Crystal  Symmetry  System  Functional  Remark  Result  measured
rhombohedral CoNi2O6Ta  R3, No. 146  -  DFT (r2SCAN)  -  density 7.372 g/cc; avg. NN distance rNN 1.944 Å; lattice parameter a 5.039 Å; lattice constant c 13.93 Å; mean distance between the cobalt site and the 6 closest atoms 2.049 Å  -
orthorhombic ZrS3 (zirconium trisulfide)  Cmcm, No. 63  external pressure of 1.5 GPa  rev-vdW-DF2  -  average volume per atom 20.4 Å³/atom  -
orthorhombic Au3Cu  Pmmn, No. 59  (001) in-plane biaxial strain of +1.6%, no out-of-plane cell relaxation  hybrid DFT (HSE06)  -  computed band gap 0.00 eV  unstrained Au3Cu (ordered L1_2, Pm-3m): band gap = 0 eV (metallic, no gap)
monoclinic Co2TaV  P21/m, No. 11  external pressure of 12 GPa  PET-MAD-S 1.6 (machine-learned potential)  -  average volume per atom 12.1 Å³/atom  -
tetragonal MnPd  P4/mmm, No. 123  external pressure of 12 GPa  rVV10  not the ground state  magnetization M 2.13 μB/atom  -
2H-strontium nickelate  -  external pressure of 9 GPa  hybrid DFT (HSE06)  -  average volume per atom 11.1 Å³/atom  -
trigonal BiGeLaN2O2  P3m1, No. 156  -  MACE-MPA-0 (machine-learned potential)  without LO-TO splitting  ω_max(Γ) 894 cm^-1  -
tetragonal ZrSiO4 (zirconium orthosilicate)  I41/amd, No. 141  under biaxial strain of +2% in the (110) plane  DFT (r2SCAN)  -  total energy per atom referenced to zero strain 8.491 meV atom⁻¹; average of the two in-plane principal stresses (tension taken as positive) 6.349 GPa  -
trigonal Al2PdPt3Y2  P3m1, No. 156  uniaxial strain ε = -1.5% along [0001]  DFT (r2SCAN)  -  average volume per atom 18.5 Å³/atom  -
orthorhombic BiSb3Ti2  Fmm2, No. 42  -  MS1  -  mean density of states in a window of roughly ±0.2 eV centred on EF 0.365 states/eV per atom  -
ErPdAs  F-43m  on the lattice of ErPdSb  DFT-PBEsol  -  mean density of states in a window of roughly ±0.2 eV centred on EF 2.851 states/eV per atom; mean magnitude of the group velocity on the Fermi surface 0.625 10⁵ m/s; spin polarisation of the electronic states near the Fermi level -90.70 %; largest atomic spin magnetic moment 2.601 μ_B  -
FeIr3  I4/mmm  -  DFT (LDA)  -  magnetization M 0.56 μB/atom  -
Fe8Au  Immm  spins alternating (001) planes  DFT (LDA)  doubtful: the cells may differ in a second way, such as a distortion that only some of them made, so their differences needn't come from the stated change  mean density of states in a window of roughly ±0.4 eV centred on EF 1.319 states/eV per atom; largest atomic spin magnetic moment 1.607 μ_B  -
orthorhombic Mg3S2Te  Immm, No. 71  -  r2SCAN-L  doubtful  CBM effective mass 0.33 m0  -
V2Mn3CoSi2  R3m  -  DFT-PBEsol  -  elastic stiffness coefficient c44 146.5 GPa; ν_VRH 0.270; vL (polycrystal) 7.993 km s⁻¹; transverse elastic wave velocity in the polycrystal 4.488 km s⁻¹; ΘD (elastic) 671.5 K  -
triclinic C5H5NSe3  P-1, No. 2  -  DFT (LDA)  -  computed Eg^dir 0.898 eV  -
monoclinic AlCl6Sb  C2/m, No. 12  -  r2SCAN+rVV10  -  computed band gap 3.91 eV  -
BaCo2Ge2  I4/mmm  -  DFT-PBEsol  -  mean density of states in a window of roughly ±0.2 eV centred on EF 0.405 states/eV per atom  -
SrO2  I4/mmm  at 12 GPa  DD-RSH-CAM  -  computed band gap 6.47 eV  -
monoclinic C10H4N2S2  P21/c, No. 14  under biaxial strain of +3% in the (010) plane  r2SCAN+D3(BJ)  -  lattice parameter a 3.935 Å; b-axis lattice constant 9.507 Å; lattice constant c 12.14 Å; density 1.583 g/cc; avg. NN distance rNN 1.238 Å; minimum first-shell distance around S 1.707 Å  C10H4N2S2 (P21/c): a = 3.908, b = 9.883, c = 12.009 Å (single crystal, 293 K, single-crystal X-ray diffraction, on the paper's own axes)
monoclinic C3H8ClNO4  P21/c, No. 14  external pressure of 2 GPa  r2SCAN+D3(BJ)  doubtful  directionally averaged hole effective mass (harmonic mean) 4.058 m0  -
KAuCdS2  P2/c  +0.5% uniaxial strain along [100]  DFT (r2SCAN)  -  computed band gap 2.41 eV  -
monoclinic C13H10N4O5  C2, No. 5  -  r2SCAN+D3(BJ)  -  average volume per atom 9.5 Å³/atom  volume = 9.89 Å³/atom (120 K, diffraction)
tetragonal RuO2 (ruthenium(IV) oxide)  P42/mnm, No. 136  (110) in-plane biaxial strain of +1%, no out-of-plane cell relaxation  SCAN  -  computed band gap 0.00 eV  unstrained RuO2 (rutile, P42/mnm): band gap = 0 eV (metallic, no gap)